compound & symmetry & system & functional & electron affinity [eV] & experiment \\
\hline
GeS & - & freestanding sheet & PBEsol & 3.49 & - \\
SiH & P$\bar{3}$m1 & freestanding sheet, 5L & PBE0@PBE & 2.43 & - \\
zinc-blende MgSe (110) surface & - & 6.3 Å thin film & PBE+D3(BJ) & 3.32 & - \\
Nb2AsP & Imm2 & (010) surface, 3.4 Å film & PBE & 4.79 & - \\
Al$_{2}$NP (11$\bar{2}$0) surface & R3m & 3.5 Å thin film & rSCAN & 3.11 & - \\
yttrium niobium oxide (YNbO$_{4}$) & P2/c & (001) face, 13.1 Å thin film & PW91 & 3.92 & - \\
protactinium antimonide (PaSb$_{2}$) & - & (100) slab, approximately 9 Å thick, with P on the outermost Sb sites & r²SCAN & 4.24 & - \\
TeO$_{2}$ (001) surface & P4$_{3}$2$_{1}$2 & 9.3 Å thin film & PBE+D3 & 2.82 & - \\
WS2 & P63/mmc & sheet, 1 layer & LDA & 4.04 & WS2 (R3m): electron affinity 3.62 eV (film, 1 layer, inverse photoemission with UPS) \\
ordered Sn$_{0.5}$Ge$_{0.5}$S$_{2}$ & I4$_{1}$/a & freestanding sheet, 3L & HSE06@PBE & 4.36 & - \\
zincite (ZnO) & - & (10$\bar{1}$0) face, 5.6 Å thin film & PBE+D4 & 4.51 & electron affinity 4.6 eV ((10-10) face) \\
rock-salt SrO (110) surface & Fm$\bar{3}$m & 7.2 Å thin film & LDA & 1.59 & SrO (Fm-3m): electron affinity 1 eV \\